First-principles data

* strontium nitride bromide [P-3m1, no. 164]: r²SCAN+rVV10 E_form -1.52 eV atom⁻¹
* RbMnVS4 [I-4, no. 82]: PBE E_form -0.89 eV atom⁻¹
* LaNiAs [P6_3/mmc, no. 194]: PBE E_form -1.08 eV atom⁻¹
* chromium(II) iodide [Cmc2_1, no. 36]: r²SCAN+rVV10 E_form -0.59 eV atom⁻¹ [experiment: formation enthalpy -159 kJ/mol (orthorhombic)]
* Cu2PtCl6 [C2/m]: r²SCAN+rVV10 E_form -0.71 eV atom⁻¹
* K2Mn4As3F [I-4m2, no. 119]: r²SCAN+rVV10 E_form -1.00 eV atom⁻¹
* Zn2SnSe4 [P-42m, no. 111]: HSE06 E_form -0.65 eV atom⁻¹
* K2TcO3 [C2/m]: r²SCAN E_form -1.64 eV atom⁻¹
* K2Ac3Te4 [P-3m1]: r²SCAN E_form -1.56 eV atom⁻¹
* NaV4O5 [Cm]: r²SCAN+U E_form -2.17 eV atom⁻¹
* CsBaCl3 [Imma]: PBE E_form -2.36 eV atom⁻¹
* ZrAl [P-6m2, no. 187]: r²SCAN E_form -0.47 eV atom⁻¹ [experiment: ZrAl (Cmcm): formation enthalpy -106 kJ/mol (Knudsen effusion)]